DFT results

GGA-PBEsol run on VSi4C5 [Imm2, #44] finished: volume = 10.6 Å³/atom
GGA-PBE run on B20 PtAl [P213, #198] finished: volume = 14.9 Å³/atom
GFN1-xTB (tight binding) run on ordered Sn0.2Si0.3Ge0.5 [Imm2, #44], -2% biaxial strain in the (001) plane finished: volume = 24.4 Å³/atom
GGA-PBE run on TiMoRu2 [P4/mmm, #123] finished: volume = 14.7 Å³/atom
PBE+D3(BJ) run on CdSnO2 [P4mm, #99], at 4.5 GPa finished: volume = 15.2 Å³/atom
PET-MAD-S 1.6+D3(BJ) (machine-learned potential) run on low cristobalite (SiO2), +2.4% biaxial strain in the (001) plane finished: volume = 14.5 Å³/atom; vs observed: unstrained SiO2 (P41212): volume 14.35 Å³/atom (diffraction)
GGA-PBEsol run on CoZrN2Cl [F222] finished: volume = 14.6 Å³/atom
GGA-PBEsol run on BiSb [Fm-3m, #225] finished: volume = 31.2 Å³/atom
MACE-MPA-0 (machine-learned potential) run on Pb2HfSnO6 [P4mm, #99], P4mm order with 33% unlike pairs finished: volume = 14.4 Å³/atom
GGA-PBEsol run on InGaNSb [P3m1, #156], -2% biaxial strain in the (0001) plane finished: volume = 20.9 Å³/atom
DFT-LDA run on GeBi2Te4 [R-3m, #166] finished: volume = 31.0 Å³/atom; vs observed: volume 29.61 Å³/atom (diffraction)
PET-OMAD-S (machine-learned potential) run on LiCuB2C2 [Imm2, #44], -0.8% uniaxial strain along [001] finished: volume = 8.1 Å³/atom
GGA-PBE run on Al2MnCo [P4/mmm, #123] finished: volume = 12.4 Å³/atom
AM05 run on cubic perovskite LaScO3 finished: volume = 13.1 Å³/atom; vs observed: LaScO3 (Pnma): volume 13.31 Å³/atom (diffraction)
GGA-PBE run on rhombohedral LaAlO3, +0.8% uniaxial strain along [1-100] finished: volume = 11.3 Å³/atom; vs observed: unstrained LaAlO3 (R-3c): volume 10.85 Å³/atom (diffraction)
DFT-LDA run on Ga4PBiSb2 [I-4, #82] finished: volume = 26.1 Å³/atom
GGA-PBE run on ordered W0.5Mo0.5Ge0.5Si1.5 [Amm2, #38], -2.25% uniaxial strain along [001] finished: volume = 13.9 Å³/atom
MACE-MPA-0+D3(BJ) (machine-learned potential) run on ScGaS3 [P3m1, #156], at 0.5 GPa finished: volume = 20.8 Å³/atom
PBE+U run on Gd4CdCoS8 [F-43m] finished: volume = 25.3 Å³/atom
PBE+D4 run on AlBNAs [P-6m2, #187] finished: volume = 14.9 Å³/atom
SevenNet-0 (machine-learned potential) run on Hg3SSeTe [P3m1, #156] finished: volume = 31.5 Å³/atom
r²SCAN+rVV10 run on TaWSSe3 [P3m1, #156], -0.75% biaxial strain in the (0001) plane finished: volume = 20.5 Å³/atom
GGA-PBEsol run on ordered GaP0.6Sb0.4 [R3m, #160] finished: volume = 23.4 Å³/atom
GFN1-xTB (tight binding) run on CoNi2Si6 [I4/mmm, #139], at 3 GPa finished: volume = 14.1 Å³/atom